| compound | symmetry | system | observed | functional | remark | calculated band gap Eg [eV] |
|---|---|---|---|---|---|---|
| Bi2SSe2 | R-3m | sheet, 1 layer | - | LDA | - | 0.87 |
| MgZnO2 | R-3m | - | MgZnO2 (alloy, P63mc): band gap 4.5 eV (film) | HSE06@PBE | - | 4.47 |
| Mg3ZnCdO5 | P2/m | - | - | r2SCAN | - | 2.59 |
| B3 BeS | - | - | band gap 5.5 eV | GW (G0W0@PBE) | - | 4.31 |
| monoclinic GaTe | C2/m | nanosheet, number of layers: 1 | GaTe (C2/m): band gap 1.67 eV (nanostructure, 4 layers, room-temperature photoluminescence peak) | optB88-vdW | - | 1.25 |
| BiSbTe3 | R3m | nanosheet, N = 2 layers | - | PBE+D3 | - | 0.46 |
| In | - | (0001) film, about 14 Å thick, with Cu for the outermost In | - | PBE | - | 0.00 |
| BiSb | P2/m | (001) surface, 6.4 Å film | - | PBE+D3(BJ) | doubtful: the k-points may have missed a band edge, or a crossing of bands | 0.25 |
| Cu | - | thin (001)-oriented layer, approximately 11 Å thick, with Pd on the outermost Cu sites | - | PW91 | - | 0.00 |
| rock-salt NbC | - | - | band gap 0 eV (NaCl type, a metal, no gap) | optB88-vdW | - | 0.00 |
| Li2SbAsO6 | R3 | - | - | LDA | - | 3.30 |
| LiCuO2(100) slab | C2/m | 10.0 Å thick film | - | HSEsol | doubtful: the step to a band edge, which was taken from another method's bands, may not hold here | 2.17 |
| In2NP(11-20) slab | P3m1 | 7.8 Å thick film | - | LDA | - | 0.58 |
| TaP(110) slab | I41md | 4.7 Å thick film | bulk TaP (I41md): band gap 0 eV (metallic, no gap) | HSE06 | - | 0.00 |
| SrLaGaO4(100) slab | I4mm | 9.6 Å thick film | - | HSE06@PBE | - | 4.10 |
| HfNI | R-3m | - | - | PBE+D3(BJ) | - | 0.93 |